Simulation summary

vdW-DF3-opt2 gives trigonal GeSbTe [P-3m1] a heat of formation of 0.0 eV per atom. r2SCAN+U+rVV10 gives monoclinic MoV$_{2}$O$_{7}$ [P2$_{1}$] (remark: the magnetic order is undecided) a net spin moment of 0.1 μB/atom. r²SCAN gives monoclinic TiMnCaSrO$_{6}$ [Pc] a net spin moment of 0.0 μB/atom. r2SCAN+rVV10 predicts that tetragonal BiIn$_{2}$Na [I4/mmm] has a bulk modulus B of 37 GPa. r²SCAN predicts that cubic CrTa$_{15}$C$_{16}$ [Im-3m] has a modulus of elasticity in shear of 222 GPa and a Young's modulus (Y) of 545 GPa. r²SCAN predicts that orthorhombic CuPtTa [Pnma] has a heat of formation of -0.4 eV per atom. r2SCAN+rVV10 gives triclinic FeP$_{3}$N$_{6}$ [P-1] a mean atomic volume of 11 A^3/atom. r2SCAN+rVV10 predicts that monoclinic ZrPb$_{3}$O$_{5}$ [P2/c] (no spin) has a heat of formation of -2.0 eV per atom. r²SCAN predicts that hexagonal thorium nitride [P-6m2] has a heat of formation of -1.3 eV per atom. When ThN (Fm-3m) is measured, the formation enthalpy is -93.5 kcal/mol, or -2.03 eV/atom (single crystal, 298 K). HSE predicts that monoclinic dilithium cuprate [C2/m] has a mean atomic volume of 9 A^3/atom. As measured, Li2CuO2 (Immm) has a volume of 9.85 Å³/atom (diffraction). the RPA on the volume (on r2SCAN's orbitals) gives Tl2RaGeTe4 [P-421c] a volume in the random-phase approximation of 35.60 A^3/atom. r2SCAN+rVV10 gives monoclinic Ga$_{2}$Mg$_{2}$PN$_{5}$ [Cc] a heat of formation of -1.0 eV per atom. DD-r2SCANH predicts that monoclinic aluminium orthophosphate [P2$_{1}$] has an E$_{g}$^dir − E$_{g}$ (DD-r2SCANH) of 0.00 eV. HSE predicts that MnInO3 [P63cm] has a computed band gap of 2.5 eV. PBEsol+DMFT at 600 K with a fixed double counting, paramagnetic gives orthorhombic BeNiB [Pnma] (double counting: fixed, bands: pbesol, kelvin: 600) a DMFT spectral gap in the paramagnetic state of 0.0 eV, a correlation-induced mass enhancement calculated with DMFT of 1.14, a Sommerfeld constant per formula unit calculated within DMFT of 3.1 mJ/(mol K²), a maximum persistent local moment μ$_{loc}$ (one Cartesian component, paramagnetic DMFT) of 0.03 μB and a maximum DMFT instantaneous local moment √⟨m_z²⟩ of 1.02 μB. r²SCAN gives hexagonal CdHf$_{3}$B$_{4}$ [P-6m2] (plane: (0 0 1), along: 1 0 0) an ideal shear strength on the (001) plane along the a axis of 2.1 GPa and a γ at τ$_{max}$ of 4 %.